DFT results

With PBEsol+DMFT, we obtain for L10 AlMn (-0.5% uniaxial strain along [100]) a largest local d moment surviving at long times in the paramagnet of 2.523 Bohr magnetons and a max. d-shell μ_inst of 2.939 Bohr magnetons.
With r²SCAN+D3(BJ), we obtain for chalcopyrite InLiTe2 [I-42d, no. 122] (+2.4% biaxial strain in the (110) plane, other dimensions held) a strain-induced change in total energy of 7.391 meV atom⁻¹ and an average in-plane stress (tensile positive) of 1.443 GPa.
Calculations on lime (CaO) with DFT-LDA yield a mean atomic volume of 13 Å^3/atom. In the lab, it shows a volume of 13.95 Å³/atom (298 K, diffraction).
With WC, we obtain for Li2MgCl4 [Cmmm] a calculated electronic band gap of 5.9 eV.
With r²SCAN, we obtain for ZnTiB [P-3m1, no. 164] a mean atomic volume of 12 Å^3/atom.
Calculations on Cd3ZnRhSc [R3m, no. 160] with HSE yield a crystallographic density D_x of 8.345 g/cm3, an average nearest-neighbor distance of 2.770 Å, a unit cell dimension a of 5.468 Å, a c-axis length of 12.69 Å, a mean Zn–neighbor distance (6 nearest neighbors) of 2.639 Å and a mean Cd–neighbor distance (6 nearest neighbors) of 2.702 Å.
With WC, we obtain for SrInClBr2 [P21/m] (+2.4% biaxial strain in the (001) plane, other dimensions held) a calculated electronic band gap of 3.0 eV.
With r²SCAN, we obtain for ZrS [P4/nmm] a mean atomic volume of 18 Å^3/atom. Experiment gives it a volume of 19.88 Å³/atom (diffraction).
Calculations on Sn2GeSi [Pmm2, no. 25] with GFN1-xTB (tight binding) yield a mean atomic volume of 28 Å^3/atom.
Calculations on Ta4AuSiC2 [P-6m2] with DFT-LDA yield an average DOS within approximately ±0.2 eV of the Fermi level of 0.458 states/eV per atom.
With HSE, we obtain for AlHfTi6 [P-6m2, no. 187] (+1% biaxial strain in the (0001) plane, other dimensions held) (remark: without LO-TO splitting) a highest phonon wavenumber at q = 0 (without LO–TO splitting) of 273 cm⁻¹.
With GGA-PBEsol, we obtain for Ga2NiCa [Cmcm, no. 63] (on the lattice of CaZnGa2) an average DOS within approximately ±0.2 eV of the Fermi level of 0.529 states/eV per atom.
With PET-OMat-S (machine-learned potential), we obtain for In4BAs3Sb2 [R3m] an elastic modulus C11 of 46.99 GPa, an elastic modulus C12 of 47.82 GPa, an elastic modulus C13 of 30.72 GPa, an elastic modulus C33 of 96.80 GPa and an elastic modulus C44 of 18.14 GPa.
With r²SCAN+D3(BJ), we obtain for Fr4K2IBr5 [Cm] a ΔE_f of -2.1 eV/atom.
With CHGNet 0.3.0+D3(BJ) (machine-learned potential), we obtain for cubic CaSiO3 perovskite a mean atomic volume of 9 Å^3/atom. In experiments on CaSiO3 (P-1), the volume is 12.18 Å³/atom (diffraction).
Calculations on Ba2MgCdAu4Zn4 [C2/m] with PET-OMat-S (machine-learned potential) yield a mean atomic volume of 23 Å^3/atom.